{"compound": "L12 ErAl3", "method": "r2SCAN", "E_f [eV per atom]": -0.46}
{"compound": "orthorhombic SrPbO3", "experiment": "formation enthalpy -949.4 kJ/mol (powder, 298.15 K, isoperibol solution calorimetry in 6M HCl)", "method": "r2SCAN", "E_f [eV per atom]": -1.93}
{"compound": "inverse spinel Zn2SnO4", "space_group": "P4_122", "system": "no spin", "method": "r2SCAN", "E_f [eV per atom]": -1.73}
{"compound": "Ba4PbTi3O12", "space_group": "Pm", "method": "PBEsol", "E_f [eV per atom]": -2.85}
{"compound": "La13P12Br3", "space_group": "I4/m", "method": "r²SCAN+rVV10", "E_f [eV per atom]": -1.74}
{"compound": "Sr7Sn3O2", "space_group": "Cmmm", "method": "r2SCAN", "E_f [eV per atom]": -1.45}
{"compound": "Ni4Hg2ZnAl2", "space_group": "I4/mmm", "method": "PBEsol", "E_f [eV per atom]": -0.32}
{"compound": "YRe4P2", "space_group": "P4_2/mnm", "method": "r2SCAN", "E_f [eV per atom]": -0.63}
{"compound": "W3Mn2Al", "space_group": "P-3m1", "method": "r2SCAN", "E_f [eV per atom]": 0.01}
{"compound": "Cd2In3Sn3O12", "space_group": "I2_13", "method": "r2SCAN", "E_f [eV per atom]": -1.68}
{"compound": "Na2SrLa2ZrTi2O11", "space_group": "P4bm", "method": "r2SCAN", "E_f [eV per atom]": -3.28}
{"compound": "Be3ZnGe4As8", "space_group": "P-4", "method": "r2SCAN", "E_f [eV per atom]": -0.23}